crystal & space group & system & method & remark & result & observed \\
\hline
yttrium hexaboride & #221 & substitutional Cl on the B site, 1 in 24 & DFT-PBEsol & - & N(E) within ~0.4 eV of E$_F$ 0.141 states/eV per atom & - \\
BaCaSi & Pnma & (100) surface, 12.7 Å film & HISS+SOC & - & ionisation energy 3.8 eV & - \\
O$_3$SbSc & #160 & - & MVS & - & theoretical energy gap 4.2 eV & - \\
CrV$_5$W$_4$ (110) surface & #123 & 8.5 Å film & DFT-HSE06 & doubtful: it includes the strain energy of another functional's geometry & surface energy γ 3.2 J/m2 & - \\
Co$_5$ScZr$_4$ (101) surface & #123 & 9.2 Å film & DFT-HSE06 & - & workfunction 3.6 eV & - \\
Be$_2$LiNaP$_2$ (11$\bar{2}$0) surface & #164 & 3.6 Å film & MACE-MPA-0+D3(BJ) (machine-learned potential) & - & surface energy γ 0.9 J/m2 & - \\
AlPd$_4$ZnZr$_2$ & #164 & substitutional In on the Pd site (next to 4 Pd, 3 Zn and 4 Zr), 1 in 16 & DFT-HSE06 & - & substitution energy 1.0 eV & - \\
TaWN & P31m & - & HSE12s & - & N(E) within ~0.4 eV of E$_F$ 0.354 states/eV per atom & - \\
Pt$_6$WZn & #123 & neutral missing W atom, 32-atom cell & DFT-r2SCAN & - & average outward relaxation of the first-neighbor shell around the defect 0.013 angstrom; largest atomic shift in the host crystal 0.065 angstrom & - \\
Ag9In5 & P3m1 & - & OFR2 & doubtful & N(E) within ~0.4 eV of E$_F$ 0.318 states/eV per atom & - \\
AuBa$_2$P & #160 & substitutional As on the P site, 1 in 7 & DD-RSH-CAM & - & theoretical maximum gap around the Fermi energy 1.410 eV; theoretical energy of the lowest unoccupied state relative to the highest occupied state 1.410 eV & - \\
AuSbSrTe$_3$ (010) surface & #11 & 6.6 Å film & HSE12 & - & theoretical E$_g$^dir 1.509 eV & - \\
CuGa$_4$Pt$_3$Y$_2$ & #115 & - & DFT-PBEsol & doubtful: it relaxed to a cell whose proportions differ from the given one's by over 8% & N(E) within ~0.4 eV of E$_F$ 0.527 states/eV per atom & - \\
L1₂-ordered AgPt$_3$ & - & substitutional Ca on the Ag site, 1 in 8 & DFT-PBEsol & - & N(E) within ~0.4 eV of E$_F$ 0.862 states/eV per atom & - \\
alpha-elemental chromium & - & - & r²SCAN+rVV10 & - & volume 11 Å³ per atom & volume 11.99 Å³/atom (diffraction) \\
NaCl-type radium oxide & - & - & DFT-HSE06 & - & theoretical E$_g$^dir 3.125 eV & - \\
Sc$_2$TiZn$_6$ (10$\bar{1}$0) surface & #191 & 19.2 Å film & DFT-HSE06 & - & workfunction 4.2 eV & - \\
Y2Sc3InN6 & P2/m & C substituting for N (next to 4 Sc and 2 Y), 1 in 12 & DFT-HSE06 & - & theoretical maximum gap around the Fermi energy 0.922 eV; theoretical energy of the lowest unoccupied state relative to the highest occupied state 0.000 eV & - \\
Ba$_2$LaRh & #129 & substitutional Y on the Ba site (13-fold site), 1 in 16 & DFT-r2SCAN & - & lattice parameter a 4.150 angstrom; avg. dopant–NN distance 2.577 angstrom & - \\
strontium monofluorophosphate (001) surface & #14 & 3.4 Å film & DFT-r2SCAN & - & surface energy γ 0.4 J/m2 & - \\
La6Sn3O2 & I4/mmm & (101) surface, 14.3 Å film & WC & - & theoretical energy gap 0.0 eV & - \\
BCoNSc & #129 & neutral O interstitial, 32-atom cell & DFT-r2SCAN & - & N(E) within ~0.4 eV of E$_F$ 0.303 states/eV per atom & - \\
HfTa$_2$Te$_8$Zr & #164 & neutral Te interstitial, 36-atom cell, from the pure elements & TM & doubtful: it includes the strain energy of another functional's geometry & formation enthalpy 1.3 eV & - \\
Ca$_2$N$_2$Rh & #139 & neutral H interstitial, 25-atom cell & DFT-r2SCAN & - & largest atomic shift in the host crystal 0.049 angstrom & - \\
T′-La2CuO4 & I4/mmm & Cl substituting for O (4-fold site), 1 in 20 & DFT-PBEsol & - & N(E) within ~0.4 eV of E$_F$ 0.106 states/eV per atom & - \\
Ga$_2$IrSc & #11 & - & BEEF-vdW & - & N(E) within ~0.2 eV of E$_F$ 0.601 states/eV per atom & - \\
MoN$_3$Y (110) surface & #26 & 12.1 Å film & DFT-HSE06 & - & surface energy γ 1.3 J/m2 & - \\
IrNi$_5$ & #38 & - & DFT-PBEsol & - & longitudinal wave speed c$_L$ in a polycrystal 5.512 km s⁻¹; transverse sound velocity v$_t$ of the polycrystalline aggregate 2.740 km s⁻¹; Debye characteristic temperature from elastic data 409.5 K & - \\
Hf$_2$Ir & #227 & substitutional Nb on the Hf site (6-fold site), 1 in 16 & r²SCAN+SOC & - & N(E) within ~0.4 eV of E$_F$ 0.776 states/eV per atom & - \\
Se$_{10}$SnZr$_4$ & - & two-dimensional crystal & DFT-PBEsol & doubtful: the result may have an error that comes from the set-up or the analysis & N(E) within ~0.4 eV of E$_F$ 0.114 states/eV per atom & - \\
BeLi$_2$SiTe$_4$ & #82 & substitutional Mg on the Be site, 1 in 4 & DFT-PBEsol & - & substitution energy -0.8 eV & - \\
ScSb & P63/mmc & neutral Sb interstitial, 32-atom cell, Sb-rich & vdW-DF & doubtful: it includes the strain energy of another functional's geometry & formation enthalpy 3.4 eV & - \\